Calculated properties

Within rev-vdW-DF2, a Cr_W center in WMoSe4 (P-6m2, No. 187) ((0001)-oriented, in-plane biaxial strain of +2.4%, 1 of 4 sites doped) (remark: doubtful) is found to have a unit-cell edge length a of 3.358 angstrom, a c of 12.90 angstrom, a mean distance between the dopant and its 6 nearest neighbours of 2.484 angstrom and a relative change in volume per atom of -0.480 %.

Within rev-vdW-DF2, Ta substituting for Ti (11-fold site) in Ti (P6/mmm) (1 in 36) (remark: doubtful: it includes the strain energy of another functional's geometry) is found to have a ΔE_sub of 0.36 eV.

Within DFT-PBE, the MgHf2O5 (0 0 1) surface (Cmcm, No. 63) (film thickness 5.2 Å) is found to have a surface formation energy of 1.67 J/m².

TiTaO4 (Cmmm, No. 65) was studied in LAK, where its electronic density of states near the Fermi level (within about 0.4 eV) equals 0.413 states/eV per atom, its DOS spin polarization near EF equals 75.36 % and its maximum local spin moment equals 0.564 Bohr magnetons.

A v_Cl^× center (next to 8 Cl, 2 Lu and 1 Y) in YLuCl6 (P-6, No. 174) (cell size N_atoms = 24) was studied in DFT-PBE, where its calculated largest gap near EF equals 3.363 eV and its calculated energy gap between occupied and unoccupied states equals 0.254 eV.

the tetragonal thallium indium diselenide (1 0 1) surface (film thickness 5.2 Å) was studied in DFT-PBEsol, where its E_vac − E_VBM equals 4.69 eV.

Bi substituting for Hg in CdHgZnTe3 (P3m1) (under -2.4% of biaxial strain in the (0001) plane (on the ordered crystal's own axes), 1 in 4) was studied in PET-MAD-S 1.6 (machine-learned potential), where its ΔE_sub equals 0.83 eV.

AgTaS3 (Cmcm, No. 63) was studied in PET-OMat-S (machine-learned potential), where its volume equals 18.9 Å^3/atom. As measured, AgTaS3 (Cmcm) has a volume of 18.39 Å³/atom (diffraction).

Within MACE-MPA-0 (machine-learned potential), SnGeSi (Cm, No. 8) is found to have a ΔHf of 0.09 eV/atom.

the fluorite-type strontium chloride (1 1 1) surface (Fm-3m, No. 225) (film thickness 8.0 Å) was studied in PBE+D4, where its surface formation energy equals 0.27 J/m².

SnGeSb4Te8 (Cm, No. 8) was studied in PBE+D3(BJ), where its unit-cell edge length a equals 27.40 angstrom, its b-axis length equals 4.284 angstrom, its c equals 7.427 angstrom, its density equals 6.501 g/cm³, its avg. NN distance rNN equals 2.983 angstrom and its conventional unit-cell parameter β equals 95.23 °.

Within DFT-PBE, a neutral Ti vacancy in Ti2AlN (Cmcm) (under -0.5% of biaxial strain in the (10-10) plane (on the ordered crystal's own axes), 32-atom cell) is found to have an electronic density of states near the Fermi level (within about 0.4 eV) of 0.432 states/eV per atom.

Within DFT-PBE, the GeSi5 (1 0 0) surface (Imm2, No. 44) (7.7 Å film with H-terminated surfaces) (remark: doubtful: it includes the strain energy of another functional's geometry) is found to have a γ (relative to bulk and molecular H2) of 0.166 J/m².

A sheet of Hf2TeSe3 (P-3m1) (1 layer) was studied in DFT (LDA), where its work function φ equals 5.33 eV.

Within DFT-PBEsol, the (100) surface of Cu2Sb-type MnAlGe (P4/nmm) (9.6 Å film) is found to have an avg. NN distance rNN of 2.473 angstrom, a geometric slab thickness excluding atomic radii of 7.993 angstrom and a shortest interatomic contact of 2.430 angstrom.

Within DFT-PBEsol, the TaNbN (1 0 0) surface (P4/nmm, No. 129) (film thickness 7.8 Å) is found to have a surface formation energy of 2.68 J/m².

Within hybrid DFT (HSE06), a neutral Pb vacancy in rock-salt PbSe (Fm-3m) (32-atom cell) is found to have a calculated largest gap near EF of 0.808 eV and a calculated energy gap between occupied and unoccupied states of 0.000 eV. Experiment gives undoped PbSe (NaCl type, Fm-3m) a band gap of 0.26 eV (at L).

Within DFT (r2SCAN), Si3Ge2Sn (Imm2) is found to have an average electron effective mass of 0.27 m₀.

the wurtzite aluminum nitride (11-20) surface (P63mc, No. 186) (film thickness 7.8 Å) was studied in vdW-DF-C09, where its electron affinity equals 3.07 eV. In the lab, AlN (P63mc) shows an electron affinity of 1.9 eV.

Within PET-OMat-S (machine-learned potential), a Cl_N center (next to 4 Hf and 2 Ti) in HfTiN2 (P4/mmm, No. 123) ((001)-oriented, in-plane biaxial strain of +2%, 1 of 16 sites doped) is found to have a ΔE_sub of 4.95 eV.

Within DFT (r2SCAN), the WMo2 (0 0 1) surface (Cmcm, No. 63) (film thickness 8.9 Å) is found to have a work function φ of 4.74 eV.

Within DFT (r2SCAN), the L10 AuCu (1 1 0) surface (film thickness 8.2 Å) (remark: doubtful) is found to have an electronic density of states near the Fermi level (within about 0.2 eV) of 0.212 states/eV per atom.

Within PW91, the Li2SnN2 (10-11) surface (P-3m1, No. 164) (film thickness 7.6 Å) is found to have an electron affinity of 2.71 eV.

Within r²SCAN+D3(BJ), an Au_Sb^× center in AuSn2Sb2 (P-1, No. 2) (cell size N_atoms = 30) is found to have an electronic density of states near the Fermi level (within about 0.4 eV) of 0.373 states/eV per atom.